compound  space group  functional  result  experiment
ZnCo2O4  R3m  r2SCAN, quasi-harmonic to first order  mean linear thermal expansion at 300 K by r2SCAN 5.9 10⁻⁶/K; mean linear thermal expansion from 300 to 1000 K by r2SCAN 7.7 10⁻⁶/K; mean Grüneisen parameter at 300 K by r2SCAN 1.14; thermal pressure coefficient at 300 K by r2SCAN 3.65 MPa/K  -
CdAl2S4  Cmcm  r2SCAN, quasi-harmonic to first order  mean linear thermal expansion at 300 K by r2SCAN 8.2 10⁻⁶/K; mean linear thermal expansion from 300 to 1000 K by r2SCAN 9.1 10⁻⁶/K; mean Grüneisen parameter at 300 K by r2SCAN 0.46; thermal pressure coefficient at 300 K by r2SCAN 0.69 MPa/K  -
Ca3V2O8  C2/c  r2SCAN, quasi-harmonic to first order  mean linear thermal expansion at 300 K by r2SCAN 12.4 10⁻⁶/K; mean linear thermal expansion from 300 to 1000 K by r2SCAN 13.6 10⁻⁶/K; mean Grüneisen parameter at 300 K by r2SCAN 1.43; thermal pressure coefficient at 300 K by r2SCAN 3.53 MPa/K  Ca3V2O8 (II, trigonal, R3c): linear thermal expansion coefficient 12.9 10⁻⁶/K (along a, 293 K)
Cs2NaErF6 double perovskite  -  r2SCAN, quasi-harmonic to first order  mean linear thermal expansion at 300 K by r2SCAN 29.8 10⁻⁶/K; mean Grüneisen parameter at 300 K by r2SCAN 1.59; thermal pressure coefficient at 300 K by r2SCAN 3.30 MPa/K  -
wakefieldite (yttrium vanadate)  -  r2SCAN, quasi-harmonic to first order  mean linear thermal expansion at 300 K by r2SCAN 3.5 10⁻⁶/K; mean linear thermal expansion from 300 to 1000 K by r2SCAN 4.5 10⁻⁶/K; mean Grüneisen parameter at 300 K by r2SCAN 0.62; thermal pressure coefficient at 300 K by r2SCAN 1.43 MPa/K  linear thermal expansion coefficient 7.3 10⁻⁶/K
KNa4Ca4(AsO4)4F  I-4  r2SCAN, quasi-harmonic to first order  mean linear thermal expansion at 300 K by r2SCAN 17.2 10⁻⁶/K; mean linear thermal expansion from 300 to 1000 K by r2SCAN 18.6 10⁻⁶/K; mean Grüneisen parameter at 300 K by r2SCAN 1.42; thermal pressure coefficient at 300 K by r2SCAN 3.44 MPa/K  -
rhodium tantalum oxide (RhTaO4)  I4_1md  r2SCAN, quasi-harmonic to first order  mean linear thermal expansion at 300 K by r2SCAN 3.2 10⁻⁶/K; mean linear thermal expansion from 300 to 1000 K by r2SCAN 4.4 10⁻⁶/K; mean Grüneisen parameter at 300 K by r2SCAN 0.87; thermal pressure coefficient at 300 K by r2SCAN 2.36 MPa/K  -
intermetallic PdAg  P6_3/mmc  r2SCAN, quasi-harmonic to first order  mean linear thermal expansion at 300 K by r2SCAN 14.7 10⁻⁶/K; mean linear thermal expansion from 300 to 1000 K by r2SCAN 15.2 10⁻⁶/K; mean Grüneisen parameter at 300 K by r2SCAN 2.41; thermal pressure coefficient at 300 K by r2SCAN 6.10 MPa/K  -
Sc7HfIr16Al8  Fm-3m  r2SCAN, quasi-harmonic to first order  mean linear thermal expansion at 300 K by r2SCAN 7.5 10⁻⁶/K; mean linear thermal expansion from 300 to 1000 K by r2SCAN 8.1 10⁻⁶/K; mean Grüneisen parameter at 300 K by r2SCAN 1.89; thermal pressure coefficient at 300 K by r2SCAN 4.78 MPa/K  -
La3Si6N11  P4bm  r2SCAN, quasi-harmonic to first order  mean linear thermal expansion at 300 K by r2SCAN 3.2 10⁻⁶/K; mean linear thermal expansion from 300 to 1000 K by r2SCAN 4.5 10⁻⁶/K; mean Grüneisen parameter at 300 K by r2SCAN 0.74; thermal pressure coefficient at 300 K by r2SCAN 1.53 MPa/K  -
Lu2Si2O7  C2/m  r2SCAN, quasi-harmonic to first order  mean linear thermal expansion at 300 K by r2SCAN 2.0 10⁻⁶/K; mean linear thermal expansion from 300 to 1000 K by r2SCAN 3.1 10⁻⁶/K; mean Grüneisen parameter at 300 K by r2SCAN 0.41; thermal pressure coefficient at 300 K by r2SCAN 0.92 MPa/K  linear thermal expansion coefficient 5.4 10⁻⁶/K (polycrystal, 295 to 1523 K, dilatometry up to 1250 °C)
IrSi3As3  Cm  r2SCAN, quasi-harmonic to first order  mean linear thermal expansion at 300 K by r2SCAN 5.6 10⁻⁶/K; mean linear thermal expansion from 300 to 1000 K by r2SCAN 6.3 10⁻⁶/K; mean Grüneisen parameter at 300 K by r2SCAN 1.05; thermal pressure coefficient at 300 K by r2SCAN 2.02 MPa/K  -
Be2GeO4  I-4  r2SCAN, quasi-harmonic to first order  mean linear thermal expansion at 300 K by r2SCAN 4.0 10⁻⁶/K; mean linear thermal expansion from 300 to 1000 K by r2SCAN 6.6 10⁻⁶/K; mean Grüneisen parameter at 300 K by r2SCAN 0.64; thermal pressure coefficient at 300 K by r2SCAN 1.70 MPa/K  -
PaC2 (protactinium dicarbide)  I4/mmm  r2SCAN, quasi-harmonic to first order  mean linear thermal expansion at 300 K by r2SCAN 7.5 10⁻⁶/K; mean linear thermal expansion from 300 to 1000 K by r2SCAN 8.5 10⁻⁶/K; mean Grüneisen parameter at 300 K by r2SCAN 1.67; thermal pressure coefficient at 300 K by r2SCAN 4.02 MPa/K  -
intermetallic Ti2CoCu  Fm-3m  r2SCAN, quasi-harmonic to first order  mean linear thermal expansion at 300 K by r2SCAN 8.7 10⁻⁶/K; mean linear thermal expansion from 300 to 1000 K by r2SCAN 9.0 10⁻⁶/K; mean Grüneisen parameter at 300 K by r2SCAN 1.34; thermal pressure coefficient at 300 K by r2SCAN 3.78 MPa/K  -
magnesium cadmium sulfide (Mg4CdS5)  I4/m  r2SCAN, quasi-harmonic to first order  mean linear thermal expansion at 300 K by r2SCAN 15.9 10⁻⁶/K; mean linear thermal expansion from 300 to 1000 K by r2SCAN 16.9 10⁻⁶/K; mean Grüneisen parameter at 300 K by r2SCAN 1.80; thermal pressure coefficient at 300 K by r2SCAN 3.72 MPa/K  -